Calculated properties

Calculations on Ru6AgPt [P4/mmm, #123] with HSE yield a formation energy per atom of 0.41 eV/atom.
Calculations on SbSe2 [C2] with HSE06+D3 yield a volumetric mass density of 5.620 g/cc, a ⟨d_NN⟩ of 2.503 Å, a unit-cell parameter a of 16.20 Å, a b of 4.048 Å, a lattice parameter c of 12.34 Å and an interaxial angle β in the conventional cell of 125.2 degrees.
Calculations on IrPd3 [Pm-3m] with r²SCAN yield a longitudinal acoustic velocity (polycrystalline average) of 4.946 km s⁻¹, an aggregate shear-wave velocity V_S of 2.508 km s⁻¹ and a Debye temperature Θ_D from the average sound velocity of 341.5 K.
With GGA-PBEsol, we obtain for Pb3Si2C3 [Fmm2, #42] a volumetric mass density of 7.745 g/cc, a ⟨d_NN⟩ of 2.085 Å, a unit-cell parameter a of 6.223 Å, a b of 7.588 Å, a lattice parameter c of 12.96 Å and an average distance from the Pb site to its 4 nearest neighbors of 2.786 Å.
Calculations on RuNiF6 [P312, #149] with PET-OMat-S (machine-learned potential) yield a bulk modulus of 62 GPa.
With r²SCAN, we obtain for Re2TaWTe8 [Imm2, #44] (remark: doubtful: the average over energy may be far from the value at the Fermi level itself, and can even change the other way) an electronic density of states near the Fermi level (within about 0.4 eV) of 0.534 states/eV per atom.
With MS2, we obtain for Ga2La [P6/mmm, #191] an electronic density of states near the Fermi level (within about 0.2 eV) of 0.528 states/eV per atom and a mean carrier speed at the Fermi energy of 4.827 10⁵ m/s.
Calculations on Fe4Co3MnB4 [Amm2] with GGA-PBEsol yield a power reflection coefficient at 589 nm of 56.01 %, a refractive index at 589 nm of 3.321, an Im(ñ) at 589 nm of 3.395, a refractive index at 193 nm of 1.515 and an Im(ñ) at 193 nm of 2.053.
With AK13, we obtain for ordered PbS0.4Se0.2Te0.4 [I4mm, #107] a hole effective mass m_h* harmonically averaged over directions of 0.245 m_e.
With LDA (VWN), we obtain for 3R-tungsten disulfide (remark: doubtful: it includes the strain energy of another functional's geometry) a total energy per atom referenced to the 2H (trigonal prismatic) polymorph of 1.27 meV atom⁻¹.
Calculations on VLiCs2I6 [P-3m1, #164] (+2% uniaxial strain along [0001]) with GGA-PBEsol yield a cell volume per atom of 38.2 Å³/atom.
With GGA-PBEsol, we obtain for Ag2Pd3 [P4/mmm, #123] (+2% biaxial strain in the (001) plane) an average in-plane stress (tensile positive) of 2.227 GPa.
Calculations on Ta4C3P [R-3m] with LDA yield an electronic density of states near the Fermi level (within about 0.2 eV) of 0.394 states/eV per atom.
Calculations on RuTiZrPb3O9 [Amm2, #38] (+1.2% biaxial strain in the (100) plane) with MACE-MPA-0 (machine-learned potential) yield a cell volume per atom of 13.9 Å³/atom.
With HSE, we obtain for Hf4N3 [C2/m, #12] (-1% biaxial strain in the (001) plane) a cell volume per atom of 13.0 Å³/atom.
Calculations on AgMnSc2C [P4/mmm, #123] with revTPSS yield a theoretical band gap of 0.00 eV.
With GGA-PBEsol, we obtain for Sc2TaNbO8 [Pnc2] (remark: doubtful) a hole effective mass m_h* harmonically averaged over directions of 1.932 m_e.
With r²SCAN+D3(BJ), we obtain for Mo3TiSe6Te2 [Imm2, #44] a first-shell Ti bond distance (max.) of 2.590 Å.
With HSE, we obtain for α-bismuth ferrite (+6.75% shear strain between [1-100] and [0001]) a theoretical band gap of 3.38 eV.
With GGA-PBEsol, we obtain for CoRu4WMo2 [C2/m, #12] (at 2.5 GPa) a cell volume per atom of 13.6 Å³/atom.
With GGA-PBEsol, we obtain for Zn2Hg2BeSe5 [R3m, #160] (remark: without LO-TO splitting) a highest-frequency Γ mode without LO–TO splitting of 521 cm^-1.
With r²SCAN, we obtain for CuCoRuTi3 [I4/mmm, #139] a unit-cell parameter a of 4.299 Å, a lattice parameter c of 18.31 Å, a volumetric mass density of 7.204 g/cc, a ⟨d_NN⟩ of 2.624 Å, a smallest first-neighbour distance of copper of 2.652 Å and a first-shell Cu bond distance (max.) of 3.058 Å.
As measured, CdS (F-43m) has a volume of 24.81 Å³/atom (diffraction). Calculations on CdS [P3m1] with PET-OMat-S+D3(BJ) (machine-learned potential) yield a cell volume per atom of 25.2 Å³/atom.
Calculations on PbUSr2O6 [Fm-3m, #225] with GGA-PBEsol yield a formation energy per atom of -2.50 eV/atom.